DFT results

With GGA-PBEsol, we obtain for SrLaKSSe₂ (Cmcm) a low-frequency dielectric constant of 6.7. With optB86b-vdW, we obtain for RbLiZnTe₂ (P3m1) a reciprocal of the direction-averaged inverse hole effective mass of 0.388 m₀. With TPSS, we obtain for IrW3O8 (Immm) a density of electronic states g(E) within roughly 0.4 eV on either side of the Fermi level of 0.468 states/eV per atom. With MS-PBEl, we obtain for L12 CrNi₃ (+2% strain applied along the [001] axis) a net magnetization of 0.55 μB/atom. With HSE, we obtain for In₂BNP₂ (Cm) (in the Ga₂BNP₂ lattice) (remark: doubtful) a calculated direct band gap of 0.781 eV. With MACE-MPA-0 (machine-learned potential), we obtain for C49 HfGe₂ (+1% strain applied along the [001] axis) a V/N of 17.9 Å³/atom. As measured, unstrained HfGe2 (Cmcm) has a volume of 18.03 Å³/atom (diffraction). Calculations on Zn₂Cd₄Te₅Se (Cm) with HSE yield a formation energy per atom of -0.62 eV atom⁻¹. Calculations on Cs2MoF5 (P4/mmm) (+0.75% biaxial strain in the (001) plane) with r²SCAN (remark: not the ground state; without LO-TO splitting) yield a highest phonon wavenumber at q = 0 (without LO–TO splitting) of 501 1/cm. With GGA-PBEsol, we obtain for Pt₂Au (Fd3̄m) a calculated E_gap of 0.00 eV. With PET-OMAD-S (machine-learned potential), we obtain for MgHfIrTl (F4̄3m) a formation energy per atom of -0.18 eV atom⁻¹. With r²SCAN, we obtain for NbFeSb (F4̄3m) (-2% isotropic strain within the (001) plane) a V/N of 16.8 Å³/atom. Calculations on V2Co3 (I4/mmm) with GGA-PBEsol yield a formation energy per atom of -0.12 eV atom⁻¹. With r²SCAN, we obtain for HgGa₄Sb₄Te (R3m) (+1% strain applied along the [112̄0] axis) a mean ε_trans of -0.236 %. With DFT-LDA, we obtain for Na₂ZrO₃ (Cmmm) a V/N of 12.5 Å³/atom. With HSE12, we obtain for LiCuSc₂Se₄ (I4̄2m) a calculated E_gap of 3.02 eV. Calculations on MnP-type PdSi (Pnma) (-1.2% isotropic strain within the (100) plane) with PET-OMat-S (machine-learned potential) yield a V/N of 14.9 Å³/atom. Measurements on unstrained PdSi (Pnma) find a volume of 14.65 Å³/atom (diffraction). With r²SCAN, we obtain for Au₂SnSb (R3̄m) (-0.75% isotropic strain within the (112̄0) plane) a lowest optical-branch frequency at the BZ center (negative for an imaginary mode) of 80.70 1/cm. With GGA-PBEsol, we obtain for Pb5GeSe6 (C2/m) a Voigt–Reuss–Hill shear modulus of 31.29 GPa, a Hill Young's modulus EH of 78.66 GPa, a polycrystalline Poisson's ratio ν (Hill average) of 0.257, an aggregate compressional wave velocity VP of 3.451 km s⁻¹, a polycrystalline transverse sound velocity of 1.974 km s⁻¹ and a Debye temperature derived from elastic moduli of 216.9 K. Calculations on NaAlH4 (Cmcm) with GGA-PBEsol yield a formation energy per atom of -0.12 eV atom⁻¹. Experiment gives NaAlH4 (I41/a) a formation enthalpy of -27 kcal/mol (298 K). With LAK, we obtain for Ti₃MoN₄ (P6̄m2) a V/N of 10.1 Å³/atom. Calculations on TiZn₂Si (P4/mmm) (-1% isotropic strain within the (001) plane) with MACE-MPA-0 (machine-learned potential) yield a ΔE vs. the undeformed cell of 2.172 meV/atom and an average in-plane stress (tensile positive) of -2.460 GPa. With SevenNet-l3i5 (machine-learned potential), we obtain for HfZr2TiN4 (Pmmm) a B0 of 244 GPa. With GGA-PBEsol, we obtain for Pb₃SrNb₂O₉ (P3̄m1) (in the Ba₃SrNb₂O₉ lattice) a lowest optical-branch frequency at the BZ center (negative for an imaginary mode) of -151.5 1/cm. With HSE, we obtain for ordered In₀.₂₅Al₀.₇₅Sb₀.₂₅As₀.₇₅ (P3m1) (+3% (101̄0) biaxial strain, out-of-plane dimension fixed) a calculated direct band gap of 0.734 eV, a ΔE vs. the undeformed cell of 21.54 meV/atom and an average in-plane stress (tensile positive) of 4.181 GPa. Calculations on Sn₃NO₄F₃ (R3) (at 2.5 GPa) with PET-OMAD-S (machine-learned potential) yield a V/N of 15.1 Å³/atom. With HSE, we obtain for Rb₂CaMgF₆ (Fm3̄m) a unit-cell edge length a of 8.535 Å, a density of 3.732 g cm⁻³, a mean nearest-neighbor separation of 2.240 Å, a minimum first-shell distance around Mg of 2.015 Å and a maximum first-shell bond length around magnesium of 2.015 Å. With r2SCAN+rVV10, we obtain for Nb₂RuAg (P4/mmm) (in the Nb₂RuNi lattice) a calculated E_gap of 0.00 eV. With MACE-MPA-0 (machine-learned potential), we obtain for Sn₇S₅SeTe (R3m) a formation energy per atom of -0.39 eV atom⁻¹. Calculations on Ga2Al3PSb4 (R3m) with r²SCAN yield a calculated direct band gap of 0.407 eV. Calculations on ZrIrCuZn (I4̄m2) (in the ZrIrPtZn lattice) with HSE12s+SOC yield a calculated E_gap of 0.00 eV. With r²SCAN, we obtain for TaMoPtNi (Pmmm) a density of 15.08 g cm⁻³, a mean nearest-neighbor separation of 2.708 Å, a unit-cell edge length a of 3.810 Å, a unit cell dimension b of 3.849 Å, a c lattice constant of 3.986 Å and a mean Ta-site bond distance (CN = 12) of 2.745 Å. Calculations on Hg4CdSeTe4 (R3m) with GGA-PBEsol yield a lowest optical-branch frequency at the BZ center (negative for an imaginary mode) of 16.13 1/cm.